Simulation summary

## cubic KBaP in F-43m, No. 216
GGA-PBEsol results
birefringence (extraordinary less ordinary index): 0.000

## hexagonal CaAgP in P6_3/mmc, No. 194
r²SCAN results
remark: without LO-TO splitting
highest zone-center phonon frequency: 263 cm⁻¹

## ScSb3Se4Te2 in Cm
MACE-MPA-0+D3(BJ) (machine-learned potential) results
bulk modulus: 25 GPa

## Pd3PtAg2S6 in P-3m1, at 4 GPa
HSE results
calculated smallest direct gap: 1.313 eV

## fluorite-type AuIn2
SOGGA11 results
remark: without LO-TO splitting
highest zone-center phonon frequency: 122 cm⁻¹

## orthorhombic Na2PbBr4 in Cmmm, No. 65
DFT-LDA results
mean electronic relative permittivity: 3.649
long-wavelength refractive index (mean over directions): 1.910

## tetragonal B2NP in P-4m2, No. 115
TASK results
mean electron effective mass: 0.29 electron masses

## orthorhombic ScAl2Si in Cmcm, No. 63
r²SCAN results
volume: 16.9 Å³ per atom

## CaIr2BP in I4mm
PET-OMat-S (machine-learned potential) results
remark: without LO-TO splitting
highest zone-center phonon frequency: 472 cm⁻¹

## ZrF4 in Fddd, on the lattice of PtF4
HSEsol+SOC results
calculated band gap: 7.72 eV

## CaZn2GaAl in I-4m2
PET-OMAD-S (machine-learned potential) results
elastic constant C44: 43.70 GPa
Poisson's ratio (Hill average): 0.252
longitudinal speed of sound in a polycrystal: 4.787 km/s
transverse speed of sound in a polycrystal: 2.756 km/s
elastic Debye temperature: 345.0 K

## monoclinic LaTaO4 (lanthanum tantalate) in P2/c, No. 13
r²SCAN results
volume: 13.8 Å³ per atom
measured: LaTaO4 (Cmc21): volume 13.61 Å³/atom (diffraction)

## orthorhombic B3P2Sb in Imm2, No. 44
DFT-LDA results
volume: 13.2 Å³ per atom

## TlSe-type In0.5Ga0.5Te in I4/mcm, No. 140, at 4 GPa
MACE-MPA-0 (machine-learned potential) results
remark: without LO-TO splitting
highest zone-center phonon frequency: 219 cm⁻¹

## monoclinic Na2La2Se3S in Cm, No. 8
HSE results
calculated band gap: 2.99 eV

## rhombohedral ordered Mg0.8Zn0.2S in R-3m, No. 166
r2SCAN50 results
calculated band gap: 5.58 eV

## orthorhombic Sc2TiTe4 in Cmmm, No. 65
r²SCAN results
density of states within about 0.2 eV of the Fermi level: 0.454 states/eV per atom
spin polarisation near the Fermi level: 55.36 %
largest spin moment on one atom: 1.206 μB

## orthorhombic BaHfS3 (barium hafnium sulfide) in Cmmm, No. 65
r2SCAN+SOC results
volume: 25.0 Å³ per atom

## monoclinic hafnia
r2SCAN+D3(BJ)-ATM results
static dielectric constant: 17.5
measured: static permittivity 17 (monoclinic)

## tetragonal RuCu2Al3 in P4/mmm, No. 123
r²SCAN results
density: 6.540 g/cm³
mean distance to the nearest neighbour: 2.557 Å
lattice constant a: 3.013 Å
lattice constant c: 8.646 Å
mean distance from the Cu site to its 14 nearest neighbours: 2.752 Å

## triclinic Li2InAlSeS3 in P1, No. 1, +0.8% biaxial strain in the (001) plane
GGA-PBEsol results
lowest optical phonon at the zone centre (negative if imaginary): 83.49 cm⁻¹

## trigonal KIrSe2 in P-3m1, No. 164
PBEsol0 results
remark: without LO-TO splitting
highest zone-center phonon frequency: 237 cm⁻¹

## rhombohedral SrMnF6 in R-3m, No. 166
HSE results
lattice constant a: 7.176 Å
lattice constant c: 6.816 Å
density: 4.204 g/cm³
mean distance to the nearest neighbour: 1.913 Å
measured: a = 7.02, c = 6.78 Å (BaGeF6 type, powder, X-ray diffraction), density 4.43 g/cm³ (BaGeF6 type, powder, X-ray density)

## Ti4MoWAl6 in C2/m
PET-OMat-S (machine-learned potential) results
lowest optical phonon at the zone centre (negative if imaginary): 113.7 cm⁻¹

## orthorhombic Sn3GeSi2 in Imm2, No. 44
DFT-LDA results
density of states within about 0.2 eV of the Fermi level: 0.028 states/eV per atom
shear modulus (Hill average): 40.47 GPa
Young's modulus (Hill average): 99.74 GPa
Poisson's ratio (Hill average): 0.232
Vickers hardness (empirical estimate): 6.112 GPa
longitudinal speed of sound in a polycrystal: 4.763 km/s

## YRhH6 in R-3m
HSE results
calculated band gap: 1.91 eV

## monoclinic In4AsPSb2 in Cm, No. 8
vdW-DF-cx results
calculated band gap: 0.00 eV

## rhombohedral BaBi2Al2O7 in R32, No. 155, -0.75% biaxial strain in the (0001) plane
AM05 results
energy relative to the unstrained cell: 0.772 meV/atom
mean in-plane stress, positive in tension: -0.920 GPa

## orthorhombic BaZn2Bi2 in Fmmm, No. 69
rev-vdW-DF2 results
density of states within about 0.4 eV of the Fermi level: 0.282 states/eV per atom

## rhombohedral Li2CdSnBr6 in R3, No. 146
vdW-DF3-opt1 results
volume: 26.6 Å³ per atom

## BaCaCuGa in R3m
DFT-LDA results
calculated band gap: 0.00 eV

## tetragonal LuScIn in P4/nmm, No. 129
r2SCAN+SOC results
volume: 25.7 Å³ per atom